Calculated properties

Calculations on NiAs-type NbS (P63/mmc) with r2SCAN meta-GGA yield an atomic volume of 15.6 Å3/atom. Experimentally, it has a volume of 15.42 Å³/atom (diffraction).